Simulation summary

formula  space group  experiment  method  result
YCo3B2  P6/mmm  -  DFT (PBEsol)  spin moment of Co 0.00 μB
spinel Co₃S₄  -  -  HSEsol  spin moment of Co 2.38 μB
CdI2-type CoI₂  -  -  hybrid DFT (HSE06)  spin moment of Co 2.65 μB
inverse spinel CoFe₂O₄  No. 74  -  DFT (PBE)  spin moment of Co 2.38 μB; spin moment of Fe 3.49 μB
rutile-type CoF₂  -  ordered moment 2.57 μB (for Co, at a low temperature)  vdW-DF3-opt2  spin moment of Co 2.51 μB
Heusler Co2FeGe  Fm-3m  ordered moment 2.56 μB (for Fe, 5 K, powder neutron diffraction)  r2SCAN+D3  spin moment of Co 1.54 μB; spin moment of Fe 3.11 μB
alpha-Co  No. 194  ordered moment 1.72 μB (for Co, 0 K, neutron diffraction)  rev-vdW-DF2  spin moment of Co 1.64 μB
monoclinic Na₇Co₂O₆  No. 15  -  MS2  spin moment of Co 2.43 μB; spin moment of O 0.24 μB
Heusler Co₂TiSn  No. 225  ordered moment 1.03 μB (for Co, Moment per Co)  DFT-LDA  spin moment of Co 0.85 μB; spin moment of Ti 0.01 μB
L12 CoPt₃  -  ordered moment 1.64 μB (for Co, polarized neutron diffraction), ordered moment 0.26 μB (L1_2 ordered, for Pt, bulk, chemically ordered, polarized neutron scattering)  B3LYP  spin moment of Co 2.44 μB; spin moment of Pt 0.41 μB
CdI2-type CoBr₂  -  ordered moment 2.8 μB (for Co, neutron diffraction)  PBE0  spin moment of Co 2.68 μB
orthorhombic CoB  No. 62  -  PBE+D3  spin moment of Co 0.00 μB
pyrite CoS₂  -  ordered moment 0.85 μB (for Co, neutron diffraction)  revPBE+D3  spin moment of Co 0.84 μB
LuCoC2  Amm2  -  rev-vdW-DF2  spin moment of Co 0.00 μB
B20 CoSi  -  -  BEEF-vdW  spin moment of Co 0.00 μB
Heusler Co₂TiGa  -  -  vdW-DF3-opt2  spin moment of Co 0.59 μB
brownmillerite Sr₂Co₂O₅  No. 46  ordered moment 3.12 μB (for Co, give or take 0.13, the larger of two, on the octahedral site, at 10 K, by neutron diffraction, on a powder)  hybrid DFT (HSE06)  spin moment of Co 2.92 μB; spin moment of O 0.29 μB
cubic Ba₂CoWO₆  No. 225  ordered moment 2 μB (cubic double perovskite, rock-salt ordered, powder, for Co, 2 K, neutron diffraction)  DFT (PBE)  spin moment of Co 2.51 μB
CdCl2-type CoCl₂  -  ordered moment 3.1 μB (rhombohedral, for Co, neutron diffraction)  PBE+U  spin moment of Co 2.63 μB
Co2Si  Pnma  -  MS2  spin moment of Co 0.76 μB
C15 ScCo₂  -  -  DFT (PBE)  spin moment of Co 1.13 μB
hexagonal Co₂Al₅  No. 194  -  B3LYP  spin moment of Co 0.00 μB
perovskite RbCoF₃  -  RbCoF3 (phase not stated): ordered moment 3 μB (for Co, 4.2 K)  r2SCAN+D3  spin moment of Co 2.59 μB
rhombohedral Co₃Sn₂S₂  No. 166  ordered moment 0.33 μB (rhombohedral shandite, single crystal, for Co, 10 K, SQUID hysteresis loop)  MS2  spin moment of Co 0.42 μB
cubic perovskite KCoF₃  -  ordered moment 3.3 μB (perovskite, for Co)  BEEF-vdW  spin moment of Co 2.55 μB
α-Co₂SiO₄  -  ordered moment 3.3 μB (orthorhombic, for Co, 4.2 K)  r2SCAN+rVV10  spin moment of Co 2.57 μB
full-Heusler Co₂TiSi  -  -  LAK  spin moment of Co 1.35 μB; spin moment of Ti 0.32 μB
CoCO3  R-3c  -  vdW-DF3-opt2  spin moment of Co 2.45 μB
cubic Co₂VGa  No. 225  -  r2SCAN0  spin moment of Co 1.86 μB; spin moment of V 1.25 μB
ilmenite-type CoTiO₃  -  ordered moment 3.08 μB (for Co, at 1.5 K, by neutron diffraction, on a powder)  rev-vdW-DF2  spin moment of Co 2.41 μB
rock-salt CoO  No. 225  ordered moment 3.8 μB (NaCl type, for Co, extrapolated to 0 K)  MS2  spin moment of Co 2.37 μB
Heusler Co₂MnSi  No. 225  ordered moment 0.75 μB (Heusler, for Co), ordered moment 3.57 μB (Heusler, for Mn)  OFR2  spin moment of Co 1.10 μB; spin moment of Mn 2.90 μB